Simulation summary

| Crystal | Symmetry | System | Functional | Remark | Result | experimental value |
|---|---|---|---|---|---|---|
| Au3Cr5 | No. 123 | - | GGA-PBEsol | doubtful | S-wave velocity of the polycrystalline material 2.143 km/s; Debye temperature Θ_D from the average sound velocity 295.0 K | - |
| Cu5Ni2Al | No. 12 | at 20 GPa | r²SCAN | - | a-axis lattice constant 7.859 angstrom; b-axis lattice constant 3.432 angstrom; unit-cell edge length c 6.859 angstrom; mass per unit volume 9.223 g/cm³; mean NN distance 2.415 angstrom; shortest center-to-vertex distance in the Al coordination polyhedron 2.411 angstrom | - |
| WTaN2 | No. 187 | - | r²SCAN | - | mean atomic volume 11 Å³/atom | - |
| NiPd2Fe | No. 10 | at 8 GPa | GGA-PBEsol | - | electronic DOS in a window of about ±0.2 eV centered on the Fermi energy 0.955 states/eV per atom; average Fermi velocity 3.057 10⁵ m/s; spin polarization around the Fermi energy -69.05 %; largest atomic spin magnetic moment 2.944 μ_B | - |
| Sc2BiSbTe6 | Cm | - | PET-OMat-S+D3(BJ) (machine-learned potential) | without LO-TO splitting | maximum zone-center phonon frequency (no LO-TO splitting) 234 cm^-1 | - |
| Co3RhC | No. 221 | - | GGA-PBEsol | - | C44 71.42 GPa; largest atomic spin magnetic moment 1.252 μ_B; ν_H 0.314; longitudinal wave velocity of the polycrystalline aggregate 5.922 km/s; S-wave velocity of the polycrystalline material 3.086 km/s; Debye temperature Θ_D from the average sound velocity 471.6 K | - |
| wurtzite ZnSe | P63mc | started as wurtzite | LDA | doubtful: it includes the strain energy of another functional's geometry | relative energy E_rel vs. the P63mc (form 1) polymorph 3.60 meV atom⁻¹ | - |
| Ba2SO | No. 51 | P2/m order with 50% unlike pairs | r²SCAN | - | mean atomic volume 26 Å³/atom | - |
| W3NbS5Te3 | No. 156 | +1.5% biaxial strain in the (0001) plane | TM | - | electronic DOS in a window of about ±0.4 eV centered on the Fermi energy 0.266 states/eV per atom | - |
| PtRh2Lu3 | No. 123 | - | HSE | - | lowest Γ-point phonon frequency excluding acoustic modes (imaginary reported as negative) 54.12 cm^-1 | - |
| PdGeS2Se | C2/m | +1.5% biaxial strain in the (010) plane | r2SCAN+rVV10 | - | a-axis lattice constant 14.54 angstrom; b-axis lattice constant 3.492 angstrom; unit-cell edge length c 9.503 angstrom; mass per unit volume 4.651 g/cm³; mean NN distance 2.287 angstrom; shortest center-to-vertex distance in the Se coordination polyhedron 2.384 angstrom | - |
| Sr2ZrTiO6 | P4/mmm | on the lattice of Ca2ZrTiO6 | DD-r2SCANH | - | calculated VBM–CBM gap 3.9 eV | - |
| plutonium antimonide | No. 123 | - | optB86b-vdW | - | formation energy from the elements -0.7 eV atom⁻¹ | PuSb (Fm-3m): formation enthalpy -150 kJ/mol (298 K) |
| SnSi8C | No. 160 | - | GFN1-xTB (tight binding) | - | electronic DOS in a window of about ±0.2 eV centered on the Fermi energy 0.161 states/eV per atom | - |
| CdKCO3F | No. 187 | - | HSE06@PBE | - | calculated direct band gap 3.757 eV | optical gap 5.11 eV (powder, diffuse reflectance) |
| Zn7CaO8 | No. 156 | - | HSE | doubtful: it includes the strain energy of another functional's geometry | formation energy from the elements -1.7 eV atom⁻¹ | - |
| Fe2MnPd | Fm-3m | at 10 GPa | MS-PBEl | doubtful: the cell isn't fully relaxed | mean atomic volume 12 Å³/atom | - |
| RhFeTi4 | No. 123 | -1.5% uniaxial strain along [110], other dimensions held | LAK | - | electronic DOS in a window of about ±0.2 eV centered on the Fermi energy 0.688 states/eV per atom | - |
| Y2Os2CGe2 | C2/m | - | MACE-MPA-0 (machine-learned potential) | without LO-TO splitting | maximum zone-center phonon frequency (no LO-TO splitting) 874 cm^-1 | - |
| ordered CdSnS0.5Te1.5 | No. 47 | - | r²SCAN | - | mean atomic volume 28 Å³/atom | - |
| Cs2ZrClBr5 | I4mm | - | PET-MAD-S 1.6 (machine-learned potential) | - | Voigt–Reuss–Hill shear modulus 6.53 GPa; Hill-averaged Young's modulus 16.46 GPa; C11 21.42 GPa; C12 5.27 GPa; C13 7.69 GPa; C33 18.70 GPa | - |
| CdPdCs2Br6 | No. 139 | - | LAK | - | calculated VBM–CBM gap 0.8 eV | - |
| Sr3WO6 | C2/m | -1% biaxial strain in the (010) plane | SevenNet-l3i5 (machine-learned potential) | - | mean atomic volume 15 Å³/atom | - |
| O2BrF | No. 9 | at 3 GPa | vdW-DF-cx | - | calculated VBM–CBM gap 1.6 eV | - |
| Ta2TiGe2 | No. 127 | +6.75% shear strain between [001] and [100] | LDA | - | electronic DOS in a window of about ±0.2 eV centered on the Fermi energy 0.359 states/eV per atom | - |
| stannite Cu2CdSnS4 | I-42m | -1% uniaxial strain along [100] | r2SCANh | - | calculated VBM–CBM gap 1.0 eV | unstrained Cu2CdSnS4 (I-42m): band gap 1.38 eV |
| Al5Rh4Ti | No. 123 | -2.25% biaxial strain in the (001) plane, other dimensions held | r²SCAN | - | mean NN distance 2.557 angstrom; shortest center-to-vertex distance in the Al coordination polyhedron 2.526 angstrom; longest Al bond length in the first coordination shell 3.007 angstrom | - |
| thallous nitrite | No. 152 | +1.2% biaxial strain in the (0001) plane | SG4 | - | strain energy per atom 0.199 meV atom⁻¹; mean in-plane stress σ_∥ (positive = tensile) 0.444 GPa | - |
| Al3Ru2 | No. 139 | -0.75% uniaxial strain along [100] | r2SCAN-L | - | strain energy per atom 0.735 meV atom⁻¹; σ_uniaxial (tensile > 0) -2.059 GPa | - |
| CaBeO2 | No. 122 | +0.5% biaxial strain in the (001) plane | HSE | - | mean atomic volume 10 Å³/atom | - |
| PtC2O4 | P21/c | - | GGA-PBEsol | without LO-TO splitting | maximum zone-center phonon frequency (no LO-TO splitting) 1603 cm^-1 | - |
| AlBNP | P3m1 | - | HLE17 | - | electronic DOS in a window of about ±0.4 eV centered on the Fermi energy 0.134 states/eV per atom | - |